Computed values

Crystal, Space group, Case, Functional, B_0 [GPa], measured
scheelite-type BaWO4, "I41/a, tetragonal", -, PBEsol, 63, "bulk modulus 52 GPa (scheelite, 300 K, powder x-ray diffraction under pressure)"
NbIr3, Pm-3m, -, PBEsol, 349, -
ZnCNi3, "Pm-3m, cubic", -, PBEsol, 220, -
rutile GeO2, "P42/mnm, tetragonal", -, PET-OMAD-S (machine-learned potential), 228, "bulk modulus 259 GPa (single crystal, ultrasonics)"
CuAu-ordered GaP0.5As0.5, "P-4m2, tetragonal", ε_biax = +0.75% in the (001) plane, PBEsol, 75, -
body-centered cubic Li, -, at 1 GPa, PBEsol, 17, "Li (Im-3m) at ambient pressure: bulk modulus 11.9 GPa (298 K, from elastic constants measured by EBSD-coupled nanoindentation)"
ordered ZnTe0.75Se0.25, "P-43m, cubic", -, PET-OMAD-S (machine-learned potential), 51, -
ordered Hg0.5Zn0.5Te, "P3m1, trigonal", -, PBEsol, 44, -
FeSeS, "P2/m, monoclinic", 1/1 SL, PBEsol, 149, -
TaNbC, "P-3m1, trigonal", 2/2 SL, PBEsol, 253, -
1T-NbTe2, "P-3m1, trigonal", -, PBEsol, 41, -
MgGeN2, "P3m1, trigonal", -, PBEsol, 138, -
CaMgGe2O6, R-3, -, PBEsol, 113, -
Sr4SeO3, "Pm-3m, cubic", -, PET-OMAD-S (machine-learned potential), 64, -
HfNiSi, "F-43m, cubic", -, r2SCAN, 167, -
CaZn2As2, P-3m1, -, PET-OMAD-S (machine-learned potential), 62, -
hexagonal close-packed Os, -, -, PBEsol, 444, "bulk modulus 389 GPa (hcp, powder, 298 K, isothermal, third-order Birch-Murnaghan fit, quasi-hydrostatic, X-ray diffraction)"
GaN, -, ε_biax = -2% in the (0001) plane, PBEsol, 215, "unstrained GaN (wurtzite, P63mc): bulk modulus 210 GPa (Brillouin scattering)"
BaLi5, "P6/mmm, hexagonal", -, PBEsol, 12, -
KCdBi, "P4/nmm, tetragonal", -, PET-OMAD-S (machine-learned potential), 20, -
GaBPSb, P3m1, +1.5% biaxial strain in the (0001) plane, PBEsol, 82, -
Na2Te, Fm-3m, -, PBEsol, 20, -
B1 BaO, -, -, PBEsol, 78, bulk modulus 66.2 GPa (6-coordinated)
beta-brass (CuZn), -, -, LDA, 152, "bulk modulus 116.2 GPa (298 K, adiabatic)"
orthorhombic SiS2, -, -, PBE+D3(BJ), 17, -
InN, -, ε_biax = +4.5% in the (0001) plane, PBEsol, 102, "unstrained InN (wurtzite, P63mc): bulk modulus 126 GPa"
ordered In0.25Ga0.25Al0.5P, "P-42m, tetragonal", -, PBEsol, 81, -
antifluorite Li2Te, "Fm-3m, cubic", -, PBE, 26, -
ordered Na0.5Li1.5Te, "Pn-3m, cubic", -, PET-OMAD-S (machine-learned potential), 27, -
tetragonal PbTiO3, P4mm, at 5 GPa, PET-OMAD-S (machine-learned potential), 143, "PbTiO3 (tetragonal perovskite, P4mm) at ambient pressure: bulk modulus 85.7 GPa (X-ray diffraction)"
B2 RuZr, Pm-3m, -, PBEsol, 199, -
β-HgS, -, -, PBEsol, 60, "HgS (cinnabar, P3121): bulk modulus 19.4 GPa (powder, compressibility data)"